HSE06+D3 predicts that Mg2Al2C2S in R-3m has a volume of 12 Å³/atom.

vdW-DF-cx predicts that BiRe$_{4}$S$_{8}$Br$_{2}$ in P$\bar{1}$ has a volume of 22 Å³/atom.

r²SCAN predicts that BaTiHO$_{2}$ in P4/mmm has a volume of 13 Å³/atom.

r²SCAN predicts that Ga$_{3}$AlN$_{4}$ in I$\bar{4}$2m has a volume of 11 Å³/atom.

r²SCAN gives Al2SnO5 in P2/m a volume of 13 Å³/atom.

r²SCAN predicts that LaCoN2 in I-42d has a volume of 13 Å³/atom.

r²SCAN gives NiHg in Pm$\bar{3}$m a volume of 15 Å³/atom. Experimentally, NiHg (P4/mmm) has a volume of 13.98 Å³/atom (diffraction).

r²SCAN predicts that Al$_{3}$SiS$_{6}$ in P$\bar{6}$ has a volume of 24 Å³/atom.